DFT results

r²SCAN gives Ba2PbZr3O9 in C2 a formation energy per atom of -3.35 eV atom⁻¹. GGA-PBEsol gives NbNi17 in C2/m (intermediate pair configuration) a shortest Nb–Nb distance of 3.494 Å. GGA-PBEsol gives ordered LiSrAs0.75P0.25 in Pm (remark: doubtful) an average high-frequency dielectric constant of 9.006 and a n_∞ (orientational average) of 3.001. r²SCAN predicts that a neutral Y vacancy (next to 3 Ga, 12 Ni and 1 Y) in Y3Ni8Ga in Cm (36-atom supercell, referenced to the pure elements) has an E_f of 1.61 eV. r²SCAN gives Bi substituting for Mo in MoO3-II in P21/m (1 in 8) a theoretical largest energy gap near the Fermi level of 1.218 eV and a theoretical energy gap between occupied and unoccupied states of 1.218 eV. In the lab, undoped MoO3 (Pnma) shows an optical gap of 3.05 eV (approximate). HSE predicts that P substituting for Ti in tetragonal PbTiO3 in P4mm (1 in 8) has a theoretical largest energy gap near the Fermi level of 2.521 eV, a theoretical energy gap between occupied and unoccupied states of 0.000 eV, a total magnetic moment per cell of 1 Bohr magnetons and a highest spin magnetic moment among all atomic sites of 0.154 Bohr magnetons. PET-MAD-S 1.6 (machine-learned potential) predicts that Zr5Zn4Ga in P4/mmm has a G_H of 27.88 GPa, an isotropic Young's modulus in the Voigt–Reuss–Hill (VRH) scheme of 76.85 GPa, an elastic stiffness constant C11 of 129.4 GPa, an elastic stiffness constant C12 of 89.53 GPa, an elastic stiffness constant C13 of 98.75 GPa and an elastic stiffness constant C33 of 115.0 GPa. HSE gives the (0 1 0) VMo4 surface in C2/m (6.6 Å thick) a density of states within about 0.2 eV of the Fermi energy of 0.772 states/eV per atom. HSE06+D3 predicts that a sheet of SrO4Cl2 in Ccce (1 layer) has a mean nearest-neighbour distance of 1.702 Å, a thickness between the outermost atoms of 4.419 Å and a unit-cell parameter a of 5.941 Å. vdW-DF3-opt1 gives a Zn substitutional on Au in PdAuAg6 in P-6m2 (substitution level 1/6) (remark: doubtful: it includes the strain energy of another functional's geometry) a ΔE_sub of -0.02 eV. r²SCAN predicts that a Co substitutional on Li (site 1 of 2) in hexagonal LiO (substitution level 1/36) has a theoretical largest energy gap near the Fermi level of 0.792 eV and a theoretical energy gap between occupied and unoccupied states of 0.792 eV. Experimentally, undoped LiO (P63/mmc) has an optical gap of 3.0 eV (powder, 295 K, UV/Vis diffuse reflectance). HSE predicts that a neutral As-on-P antisite in B4PAsSb2 in I-42m (periodic cell with 40 atoms) has a theoretical largest energy gap near the Fermi level of 1.328 eV and a theoretical energy gap between occupied and unoccupied states of 1.328 eV.